AlB2-type MgB₂ by RPA@r2SCAN (remark: doubtful: it includes the strain energy of another functional's geometry) -> formation energy from the elements -0.18 eV per atom; vs observed: formation enthalpy -55.66 kJ/mol (calorimetry)
Ag1 Cd2 Ga1 S4 (space group #121) by vdW-DF3-opt2 -> formation energy from the elements -0.65 eV per atom